Computed values

According to DFT-PBE, cubic SrNbO3 (-1% biaxial strain in the (001) plane) has a cell volume per atom of 13 Å³/atom. Experimentally, unstrained SrNbO3 (Pnma) has a volume of 13.07 Å³/atom (diffraction).
At the DFT-PBE level, Li2TaNbO6 [#15] shows a cell volume per atom of 13 Å³/atom.
According to DFT-PBEsol, orthorhombic MgSiN2 [Pna21] (+2% uniaxial strain along [100]) has a cell volume per atom of 11 Å³/atom.
According to DFT-r2SCAN, spinel CoNi2S4 [Fd-3m] has a cell volume per atom of 14 Å³/atom.
At the DFT (LDA) level, Cu4TiS4 [#121] (-1.5% biaxial strain in the (001) plane) shows a cell volume per atom of 16 Å³/atom.
At the DFT-PBEsol level, HfTaNbC3 [#107] shows a cell volume per atom of 11 Å³/atom.
At the DFT-r2SCAN level, HfZr3Au6In6 [#121] (-2.4% biaxial strain in the (001) plane) shows a cell volume per atom of 20 Å³/atom.
At the DFT-PBE level, Rb2FCl [#28] shows a cell volume per atom of 33 Å³/atom.
According to GFN1-xTB (tight binding), karrooite (MgTi2O5) (at 3 GPa) has a cell volume per atom of 10 Å³/atom. Experiment gives MgTi2O5 (Cmcm) at ambient pressure a volume of 11.37 Å³/atom (diffraction).
At the MACE-MPA-0 (machine-learned potential) level, Fe3Ni3Si2 [#47] shows a cell volume per atom of 11 Å³/atom.
At the CHGNet 0.3.0 (machine-learned potential) level, HFeS2 [Cmcm] (at 6 GPa) shows a cell volume per atom of 13 Å³/atom.
At the PET-OMat-S+D3(BJ) (machine-learned potential) level, HfSSe [#10] (+0.5% uniaxial strain along [001]) shows a cell volume per atom of 23 Å³/atom.
At the DFT-PBEsol level, CdPdO2 [#123] shows a cell volume per atom of 12 Å³/atom.
According to PET-OMat-S (machine-learned potential), PbCdTe2 [#166] (-0.5% biaxial strain in the (0001) plane) has a cell volume per atom of 32 Å³/atom.
According to SevenNet-l3i5 (machine-learned potential), brookite TiO2 [Pbca] (-0.5% uniaxial strain along [010]) has a cell volume per atom of 11 Å³/atom. In experiments on unstrained TiO2 (Pbca), the volume is 10.72 Å³/atom (diffraction).
According to PBE+U, Eu2PrGa4Al7 [#71] has a cell volume per atom of 21 Å³/atom.